DFT results

Within HSE06, YCo2P2 (space group P4/nmm) (remark: doubtful: the cells may be in different spin or electronic states, so their differences needn't come from the stated change) is found to have a DOS near EF (about ±0.4 eV) of 0.325 states/eV per atom, a spin polarization near the Fermi level of -10.07 % and a maximum atom-resolved spin moment of 1.109 μ_B.
Within PBEsol, Cl substituting for Se in La2PtSe (space group R-3m) (1 in 7) is found to have a DOS near EF (about ±0.4 eV) of 0.713 states/eV per atom.
Within HSE06, a neutral In vacancy in Mg6In2N (space group Fm-3m) (72-atom cell) is found to have a DOS near EF (about ±0.4 eV) of 0.337 states/eV per atom.
Within r2SCAN, a substitutional beryllium impurity at the silicon site (Be_Si) in Ta2Si (space group I4/mcm) (12.5% Be doping) is found to have a DOS near EF (about ±0.4 eV) of 0.522 states/eV per atom.
A substitutional hafnium impurity at the tantalum site (Hf_Ta) in TaNbRu6 (space group I4/mmm) (1 in every 4 substituted) was studied in HSEsol, where its DOS near EF (about ±0.4 eV) equals 0.895 states/eV per atom.
Within SOGGA, CsCl-type NpAs (space group Pm-3m) is found to have a DOS near EF (about ±0.4 eV) of 2.394 states/eV per atom, a spin polarization near the Fermi level of 88.83 % and a maximum atom-resolved spin moment of 3.743 μ_B. Experimentally, NpAs (Fm-3m) has an ordered moment of 2.5 μB (for Np).
A neutral tungsten-site vacancy (V_W) (site 4 of 6) in HfTiW14 (space group Cmmm) (32 atoms per supercell) was studied in PBEsol, where its DOS near EF (about ±0.4 eV) equals 0.578 states/eV per atom.
Pt3Cu7 (space group P-1) was studied in PBEsol, where its DOS near EF (about ±0.4 eV) equals 0.497 states/eV per atom.
Neutral rhodium on the iridium site (Rh_Ir) (site 1 of 2) in MoIr6Rh (space group P-6m2) (24 atoms per supercell) was studied in optB88-vdW, where its DOS near EF (about ±0.4 eV) equals 1.016 states/eV per atom.
A neutral Ir-on-Rh antisite in ScIrRh6 (space group Fm-3m) (32-atom cell) was studied in OFR2, where its DOS near EF (about ±0.4 eV) equals 0.903 states/eV per atom.
V2W2BC3 (space group Cm) was studied in vdW-DF-cx, where its DOS near EF (about ±0.4 eV) equals 0.515 states/eV per atom.
A neutral fluorine-site vacancy (V_F) (site 2 of 3) in PdF5 (space group C2/c) (36 atoms per supercell) was studied in HISS, where its DOS near EF (about ±0.4 eV) equals 0.423 states/eV per atom.
A neutral scandium-site vacancy (V_Sc) in Sc2HfB6 (space group P6/mmm) (27 atoms per supercell) was studied in PBEsol, where its DOS near EF (about ±0.4 eV) equals 0.237 states/eV per atom.
Sc substituting for Ag in AgInSe2 (space group R-3m) (1 in 7) was studied in LDA, where its DOS near EF (about ±0.4 eV) equals 0.186 states/eV per atom.
MgTi2Pd4Zn (space group R-3m) was studied in LDA, where its DOS near EF (about ±0.4 eV) equals 0.849 states/eV per atom.
YScAlIn3Te6 (space group C2) was studied in HSE06, where its DOS near EF (about ±0.4 eV) equals 0.155 states/eV per atom.
Within r2SCAN, Y12SiGeTe6Se4 (space group C2/m) is found to have a DOS near EF (about ±0.4 eV) of 0.393 states/eV per atom and an energy relative to the composition-weighted average of Y6SiTe3Se2 and Y6GeTe3Se2 in their C2/m forms of -0.150 meV atom⁻¹.
Within r2SCAN+rVV10, a substitutional copper impurity at the nickel site (Cu_Ni) (next to 12 Ni) in CoNi7 (space group Fm-3m) (1 in every 28 substituted) is found to have a DOS near EF (about ±0.4 eV) of 1.038 states/eV per atom, a spin polarization near the Fermi level of -73.68 %, a M_tot per cell of 27.39 μ_B and a maximum atom-resolved spin moment of 1.965 μ_B.
Ti8Co2PdSb4 (space group C2) was studied in vdW-DF3-opt2, where its DOS near EF (about ±0.4 eV) equals 0.968 states/eV per atom.
Within PBEsol, a neutral rhodium-site vacancy (V_Rh) (next to 2 Pd, 8 Rh and 2 Ru) in RuRh6Pd (space group P4/mmm) (32 atoms per supercell) is found to have a DOS near EF (about ±0.4 eV) of 1.253 states/eV per atom.
Within r2SCAN, Co12HfTiSi8 (space group P-6m2) is found to have a DOS near EF (about ±0.4 eV) of 0.632 states/eV per atom and an energy relative to the composition-weighted average of Co6TiSi4 and Co6HfSi4 in their P-6m2 forms of 0.248 meV atom⁻¹.
Mg9AlPd4Cu2 (space group Cm) (middle pair) was studied in HSE06, where its DOS near EF (about ±0.4 eV) equals 0.286 states/eV per atom.
Within optPBE-vdW, a substitutional beryllium impurity at the iron site (Be_Fe) in full-Heusler FeCo2Ga (1 in every 8 substituted) is found to have a DOS near EF (about ±0.4 eV) of 0.502 states/eV per atom, a spin polarization near the Fermi level of -4.52 %, a M_tot per cell of 34.14 μ_B and a maximum atom-resolved spin moment of 2.694 μ_B.
A substitutional lanthanum impurity at the hafnium site (La_Hf) (site 1 of 2) in Hf4TaSe10 (space group P-1) (1 in every 8 substituted) was studied in r2SCAN+D3(BJ), where its DOS near EF (about ±0.4 eV) equals 0.218 states/eV per atom.
V6RhSi (space group Pm-3) was studied in rev-vdW-DF2, where its DOS near EF (about ±0.4 eV) equals 1.142 states/eV per atom.
A substitutional tin impurity at the vanadium site (Sn_V) in corundum-type V2O3 (space group R-3c) (1 in every 16 substituted) was studied in HSE06, where its DOS near EF (about ±0.4 eV) equals 0.005 states/eV per atom, its M_tot per cell equals 31 μ_B and its maximum atom-resolved spin moment equals 1.971 μ_B.
A neutral nitrogen-site vacancy (v_N) (next to 6 Zr) in Zr2VCN2 (space group P3m1) (24 atoms per supercell) was studied in r2SCAN (remark: doubtful: the cells may be in different spin or electronic states, so their differences needn't come from the stated change), where its DOS near EF (about ±0.4 eV) equals 0.369 states/eV per atom.
A substitutional lithium impurity at the cobalt site (Li_Co) in Co2AlSi2 (space group P-3m1) (1 in every 12 substituted) was studied in PBEsol, where its DOS near EF (about ±0.4 eV) equals 0.287 states/eV per atom.
A neutral carbon-site vacancy (v_C) (next to 3 Ta and 3 V) in TaNb3V2C3 (space group P3m1) (36 atoms per supercell) was studied in r2SCAN, where its DOS near EF (about ±0.4 eV) equals 0.594 states/eV per atom.
Mg substituting for Zr in ZrS (space group P4/nmm) (25% Mg) was studied in BEEF-vdW, where its DOS near EF (about ±0.4 eV) equals 0.344 states/eV per atom.
Within HLE17, VWPt6 (space group P-6m2) is found to have a DOS near EF (about ±0.4 eV) of 0.852 states/eV per atom.
Within r2SCAN, ZrW2MoN2 (space group P4mm) is found to have a DOS near EF (about ±0.4 eV) of 0.566 states/eV per atom.